Calculated properties

We ran revPBE on a 2D form of AsSbBr3I3 and found that its calculated band gap is 2.75 eV.
We ran PBE on the monoclinic InGaO3(001) surface (17.9 Å thick film) and found that its calculated band gap is 0.50 eV. In experiments on bulk InGaO3 (β-Ga2O3 type, C2/m), the band gap is 3.3 eV (approximate).
When the (010) surface of GaAlAs2 [Cm] (4.0 Å film) is calculated with HSE06@PBE, the calculated band gap is 2.61 eV.
When a 2D form of WS2 [P63/mmc, #194] (2L) is calculated with HSE06, the calculated band gap is 1.97 eV. In the lab, WS2 (monolayer, P63/mmc) shows an optical gap of 1.96 eV (monolayer, 300 K, photoluminescence).
When the Pd2GeSi(100) surface [Pmn21, #31] (3.5 Å thick film) is calculated with PBE, the calculated band gap is 0.00 eV.
We ran r2SCAN on a (100) film of AgIn (about 7 Å thick (on the ordered crystal's own axes), with Sn for the outermost In) and found that its calculated band gap is 0.00 eV.
When La2YNbO7 [Ama2, #40] is calculated with PBE, the calculated band gap is 2.99 eV.
When a 2D form of SnGeSe4 is calculated with PBE+D3+SOC, the calculated band gap is 0.39 eV.
We ran PBEsol on CuNi3Sn2 [Immm, #71] and found that its calculated band gap is 0.00 eV.
When the α-cristobalite SiO2(001) surface [P41212, #92] (8.8 Å thick film) is calculated with HSE06@PBE, the calculated band gap is 5.54 eV. When bulk SiO2 (quartz, P3121) is measured, the band gap is 9.0 eV (approximate).
When rutile TiO2 [P42/mnm] is calculated with r2SCAN, the calculated band gap is 2.26 eV. As measured, it has a band gap of 3.02 eV (rutile, direct).
When a 2D form of CdPbO2 [P4mm, #99] (layer number N = 1) is calculated with rev-vdW-DF2, the calculated band gap is 1.38 eV.
We ran r2SCAN+rVV10 on B2 RuTi [Pm-3m, #221] and found that its calculated band gap is 0.00 eV. When it is measured, the band gap is 0 eV (B2, a metal, no gap).
When cubic diamond (C) is calculated with LDA (VWN), the calculated band gap is 4.12 eV. In experiments on it, the band gap is 5.47 eV (diamond, 300 K).
When the TiPdGe(10-10) surface [P-62m, #189] (13.2 Å thick film) is calculated with optB88-vdW, the calculated band gap is 0.00 eV.
We ran r2SCAN+D3(BJ) on a 2D form of 24H-CdI2 (3L) and found that its calculated band gap is 2.77 eV. When bulk CdI2 (phase not stated) is measured, the band gap is 3.5 eV.
We ran r2SCAN+rVV10 on 3R-NbS2 [R3m] and found that its calculated band gap is 0.00 eV. In experiments on NbS2 (phase not stated), the band gap is 0 eV (a metal, no gap).
When the HfZrN2(001) surface [I41/amd, #141] (9.0 Å thick film) is calculated with PBE, the calculated band gap is 0.00 eV.
When the AlSb(110) surface (8.7 Å thick film) is calculated with r2SCAN+rVV10, the calculated band gap is 0.90 eV. In experiments on bulk AlSb (sphalerite, F-43m), the band gap is 1.58 eV (300 K, indirect).
We ran r2SCAN on In3GaTe2Se2 [C2, #5] and found that its calculated band gap is 0.50 eV.
We ran GLLB-SC on Zn2TeSe [P-4m2, #115] and found that its calculated band gap is 1.79 eV. In experiments on ZnSe0.5Te0.5 (alloy, F-43m), the band gap is 2.12 eV.
When the LiAgF4(001) surface [P21/c, #14] (8.1 Å thick film) is calculated with HSE06@PBE, the calculated band gap is 3.26 eV.
When the (11-20) surface of InGaAl2N4 [P3m1] (4.9 Å film) is calculated with HSE06@PBE, the calculated band gap is 2.04 eV.
When the SiGe(0001) surface [R-3m, #166] (d_slab = 12.8 Å, hydrogen termination) is calculated with HSE06@PBE, the calculated band gap is 1.58 eV. In the lab, Si0.5Ge0.5 (alloy, amorphous) shows an optical gap of 1.43 eV (film, hydrogenated a-Si,Ge:H, about 50 at.% Ge, magnetron sputtered, Tauc plot).
When a slab model of the (001) surface of Cr (about 10 Å thick, with nickel in place of the outermost chromium) is calculated with LDA, the calculated band gap is 0.00 eV.
When the HgTeWO6(100) surface [P-421m, #113] (8.0 Å thick film) is calculated with HSE06@PBE, the calculated band gap is 3.73 eV.
When TiS2 [P-3m1, #164] is calculated with PBE+D2, the calculated band gap is 0.00 eV. In the lab, TiS2 (P-3m1) shows a band gap of 0.3 eV (CdI2 type, single crystal).
When the SnSi5(11-20) surface [P3m1, #156] (d_slab = 4.0 Å, hydrogen termination) is calculated with HSE06, the calculated band gap is 2.80 eV.
We ran LDA on the B1 ScP(110) surface (7.4 Å thick film) and found that its calculated band gap is 0.00 eV. Experimentally, bulk ScP (Fm-3m) has a band gap of 1.1 eV (p to d gap).
We ran r2SCAN on the Pb4CdTe5(110) surface [I4/m, #87] (7.1 Å thick film) and found that its calculated band gap is 1.17 eV.
We ran rVV10 on HfZrSe2Te2 [C2/m] and found that its calculated band gap is 0.00 eV.
When HfSiO4 [Cmmm, #65] is calculated with rSCAN, the calculated band gap is 2.44 eV. Experimentally, HfSiO4 (amorphous) has a band gap of 6.0 eV.